DFT results

HSE03 gives K5NaTe3 (P-62m) a theoretical VBM–CBM gap of 1.6 eV. PBEsol predicts that Sr2ZrTiO6 (P4/mcc, #124) (+2% (001) biaxial strain) has a theoretical VBM–CBM gap of 2.5 eV. r2SCAN predicts that baddeleyite (ZrO2) (at a pressure of 7.5 GPa) has a theoretical VBM–CBM gap of 4.5 eV. In experiments on ZrO2 (P21/c) at ambient pressure, the band gap is 5.3 eV. GW (G₀W₀@PBE) predicts that tetragonal PbTiO3 (P4mm, #99) (at a pressure of 8 GPa) has a theoretical VBM–CBM gap of 3.1 eV. AM05 gives Sc3InN4 (Pm-3m, #221) a theoretical VBM–CBM gap of 0.3 eV. PBE predicts that orthorhombic YCrO3 (remark: not the ground state) has a theoretical VBM–CBM gap of 1.4 eV. HSEsol predicts that MgTe (P63mc) has a theoretical VBM–CBM gap of 3.1 eV. In the lab, MgTe (phase not stated) shows a band gap of 3.6 eV. LDA (VWN) predicts that In4PSb3 (P-4m2, #115) has a theoretical VBM–CBM gap of 0.0 eV. PBE gives NbW2SiGe5 (Cm, #8) a theoretical VBM–CBM gap of 0.0 eV. PBE gives SiSn (Pmm2) a theoretical VBM–CBM gap of 0.0 eV. PBE predicts that BiFe2AlO6 (R3, #146) (-4.5% (0001) biaxial strain) has a theoretical VBM–CBM gap of 0.6 eV. HSE06 predicts that Y3ScO6 (Cmc21, #36) has a theoretical VBM–CBM gap of 5.4 eV.